Calculated properties

* Cd<sub>2</sub>SbCl in R-3m: rSCAN calculated VBM–CBM gap 0.0 eV
* Ni<sub>4</sub>SiGe in P-6m2: PET-OMat-S (machine-learned potential) atomic volume 11 Å³ per atom
* wurtzite gallium(III) nitride: revPBE calculated E<sub>g</sub> (direct) 2.073 eV; vs experimental value: band gap = 3.4 eV (bulk)
* Ba2BiTaO6 in Pmm2, +4.5% biaxial strain in the (001) plane, other dimensions held: PBE strain energy E<sub>s</sub> 28.32 meV per atom, mean biaxial stress (tension positive) 5.019 GPa
* IrCo in R-3m, under biaxial strain of -2.25% in the (0001) plane, other dimensions fixed: PW91 (remark: not the ground state) magnetic moment per atom 0.6 Bohr magnetons per atom
* PdIrGe in P63/mmc: PW91 atomic volume 15 Å³ per atom
* ScInCd<sub>2</sub>Al<sub>2</sub>O<sub>8</sub> in Pm, at a pressure of 12 GPa: PBE atomic volume 11 Å³ per atom
* TiMo<sub>3</sub>Se<sub>4</sub>Te<sub>4</sub> in P3m1, (0001) biaxial strain, ε = +2%: PBE+D3(BJ) mean density of states in a window of roughly ±0.4 eV centred on E<sub>F</sub> 0.311 states/eV per atom, strain energy E<sub>s</sub> 8.067 meV per atom, mean biaxial stress (tension positive) 2.943 GPa
* hafnium nickel stannide half-Heusler, uniaxially strained by -4.5% along [111], zero transverse strain: optB88-vdW (remark: without LO-TO splitting) ω<sub>max</sub>(Γ) 237 1/cm
* GeSi<sub>3</sub>O<sub>8</sub> in P2/m: GW (G0W0 from PBE) calculated E<sub>g</sub> (direct) 6.552 eV
* CdZn<sub>3</sub>S<sub>2</sub>Se<sub>2</sub> in Cmm2, under biaxial strain of +2.4% in the (100) plane, other dimensions fixed: PBEsol electron band mass 0.10 mₑ
* Fe<sub>6</sub>CoNi<sub>5</sub> in P4/mmm, (001) biaxial strain, ε = +2%: MACE-MPA-0 (machine-learned potential) atomic volume 12 Å³ per atom
* moissanite-6H (carborundum), (0001) biaxial strain, ε = -1.6%: Vashishta (force field) strain energy E<sub>s</sub> 8.122 meV per atom, mean biaxial stress (tension positive) -7.982 GPa
* Sn<sub>7</sub>Si<sub>5</sub> in P3m1, at a pressure of 0.5 GPa: PBEsol mean density of states in a window of roughly ±0.4 eV centred on E<sub>F</sub> 0.201 states/eV per atom
* Ga<sub>2</sub>AlAs<sub>3</sub> in P3m1, under biaxial strain of +3% in the (0001) plane, other dimensions fixed: GFN1-xTB (tight binding) frequency of the lowest Γ-point optical mode (negative values denote imaginary frequencies) 45.84 1/cm
* NbHfPb2O6 in P4/mmm, biaxial ε_∥ = +1.5%, (100) plane: PBEsol (remark: doubtful) mean density of states in a window of roughly ±0.2 eV centred on E<sub>F</sub> 0.343 states/eV per atom
* lead dibromide in Cmce, (001) biaxial strain, ε = +1%: GW (G0W0 from LDA) calculated VBM–CBM gap 3.7 eV; vs experimental value: unstrained PbBr2 (Pnma): optical gap = 3.93 eV (8 K, two-photon excitation spectroscopy)
* RuNbN in P3m1: MACE-MPA-0 (machine-learned potential) (remark: doubtful: it relaxed to a cell whose proportions differ from the given one's by over 8%) atomic volume 12 Å³ per atom
* hafnium trisulphide, two-dimensional structure: PW91 calculated E<sub>g</sub> (direct) 1.145 eV
* In<sub>2</sub>PtBi<sub>2</sub> in C2/c, (001) biaxial strain, ε = +2.4%: PET-OMat-S (machine-learned potential) atomic volume 27 Å³ per atom
* yttrium(III) oxide in Pbcn: HSE06@PBE calculated E<sub>g</sub> (direct) 6.205 eV; vs experimental value: Y2O3 (cubic, Ia-3): band gap = 5.6 eV
* TaNbRu<sub>2</sub> in P4mm, (110) biaxial strain, ε = +4.5%: r²SCAN calculated VBM–CBM gap 0.0 eV
* Pb<sub>2</sub>ZrNbO<sub>6</sub> in P4/mmm, at a pressure of 9 GPa: PBE lattice parameter a 4.069 angstrom, c-axis lattice parameter 8.145 angstrom, volumetric mass density 8.554 g cm⁻³, mean distance to the closest neighbouring atom 2.188 angstrom
* GeAsSe, sheet, +1% biaxial strain in its plane: PBEsol conduction band minimum below the vacuum level 3.9 eV